{"formula": "NbRhSn", "sg": "F-43m", "experimental value": "volume 19.21 Å³/atom (diffraction)", "xc": "PBEsol", "volume [Å³/atom]": 19}
{"formula": "Ta₄Cu₃AgAl₄", "sg": "P2/m, #10", "xc": "EAM (force field)", "remark": "doubtful: it relaxed to a cell whose proportions differ from the given one's by over 8%", "volume [Å³/atom]": 16}
{"formula": "LiSc₂TaO₆", "sg": "R3, #146", "case": "+2.25% isotropic strain within the (0001) plane", "xc": "HSE06", "volume [Å³/atom]": 12}
{"formula": "hafnium ditelluride (HfTe₂)", "sg": "P6₃mc, #186", "xc": "r²SCAN+rVV10", "volume [Å³/atom]": 31}